Calculated properties

| crystal | space group | case | theory | remark | result | observed |
|---|---|---|---|---|---|---|
| Hf₄S₅TeSe₂ | Cm | - | MS2 | doubtful: it includes the strain energy of another functional's geometry | formation enthalpy -1.45 eV atom⁻¹ | - |
| CdInGaS4 | P222 | - | GGA-PBEsol | - | volume 23.7 A^3/atom | CdInGaS4 (P3m1): volume = 24.13 Å³/atom (diffraction) |
| Ga3AlN4 | P3m1 | +1% biaxial strain in the (0001) plane | PET-MAD-S 1.6 (machine-learned potential) | without LO-TO splitting | maximum zone-center phonon frequency (no LO-TO splitting) 760 1/cm | - |
| In₅AlN₆ | Cm | - | HSE | - | calculated E_g (direct) 1.198 eV | - |
| CoZnO₂ | Cm | -3% biaxial strain in the (001) plane | MACE-MPA-0 (machine-learned potential) | - | volume 12.1 A^3/atom | - |
| TaSe₂ | - | sheet, +1.2% biaxial strain in its plane | GGA-PBE | - | E_vac − E_F 5.43 eV | - |
| MnFe₃N | P4/mmm | - | GGA-PBEsol | doubtful | formation enthalpy -0.07 eV atom⁻¹ | - |
| NbMo₃C₂N₂ | P3m1 | +3.6% biaxial strain in the (0001) plane, other dimensions held | GGA-PBE | - | mean density of states in a window of roughly ±0.2 eV centred on E_F 0.320 states/eV per atom; strain energy 58.73 meV atom⁻¹; mean in-plane normal stress in the tension-positive convention 22.81 GPa | - |
| PbS₂O₅ | P2₁/c | - | TPSS | - | reciprocal of the direction-averaged inverse hole effective mass 1.540 m_e | - |
| MnFePtNi5 | Pmmm | - | GGA-PBE | - | mean density of states in a window of roughly ±0.2 eV centred on E_F 0.705 states/eV per atom; spin polarisation in the vicinity of the Fermi level -35.43 %; maximum atom-resolved spin moment 3.288 Bohr magnetons | - |
| ZnCl₂ | - | sheet | LDA | - | E_vac − E_VBM 7.82 eV | - |
| MnPdPtCo | P4mm | - | GGA-PBE | - | calculated E_g 0.00 eV | - |
| Bi₂Se₃ | - | sheet | r2SCAN+D3(BJ) | - | CBM depth below vacuum 4.93 eV | - |
| Ga₂TiO₅ | C2/c | +1.6% uniaxial strain along [010], other dimensions held | GGA-PBE | - | calculated E_g (direct) 2.396 eV | - |
| Ti₃VNi₂Al₆ | P2/m | - | PET-OMat-S (machine-learned potential) | - | lowest q = 0 optical phonon frequency ν_opt (minus sign if imaginary) 76.05 1/cm | - |
| orthorhombic LaTaO₄ | - | - | GGA-PBE | doubtful: it includes the strain energy of another functional's geometry | formation enthalpy -3.26 eV atom⁻¹ | - |
| ZrTiSn2S8 | - | sheet, +1.5% biaxial strain in its plane | GGA-PBE | - | E_vac − E_VBM 6.96 eV | - |
| CoFe | Pm3̄m | +3% uniaxial strain along [111] | WC | - | mean density of states in a window of roughly ±0.2 eV centred on E_F 0.676 states/eV per atom; spin polarisation in the vicinity of the Fermi level -58.00 %; maximum atom-resolved spin moment 2.776 Bohr magnetons; strain energy 10.13 meV atom⁻¹; uniaxial normal stress (compression negative) 9.360 GPa | unstrained CoFe (Pm-3m): ordered moment = 2.9 μB (for Fe, ordered alloy, neutron diffraction and magnetometer) |
| Ga4As3P | Cm | -3% biaxial strain in the (001) plane, other dimensions held | PBE+D3+SOC | - | average electron effective mass 0.15 m_e | GaP0.25As0.75 (alloy, F-43m): electron mass = 0.15 m_e (5.7e+18 carriers per cm³, 300 K, n-type, reflectivity and Faraday rotation) |
| Ta₂Cr₃NbC₆ | Pmmm | -0.75% uniaxial strain along [010] | LAK | - | mean density of states in a window of roughly ±0.4 eV centred on E_F 0.232 states/eV per atom; spin polarisation in the vicinity of the Fermi level 28.98 %; maximum atom-resolved spin moment 2.580 Bohr magnetons | - |
| trigonal Se | P3121 | +2% biaxial strain in the (0001) plane | rVV10 | - | reciprocal of the direction-averaged inverse hole effective mass 0.335 m_e; strain energy 1.933 meV atom⁻¹; mean in-plane normal stress in the tension-positive convention 0.555 GPa | unstrained Se (trigonal, P3121): hole mass = 1.4 m_e (density-of-states) |
| SrCuPbO₄ | I4mm | - | GGA-PBEsol | - | mean density of states in a window of roughly ±0.2 eV centred on E_F 0.318 states/eV per atom | - |
| In₂NSb | P3m1 | - | optB88-vdW | - | volume 25.6 A^3/atom | - |
| WTi₂ZrN₄ | P2/m | - | GGA-PBE | - | calculated E_g 0.00 eV | - |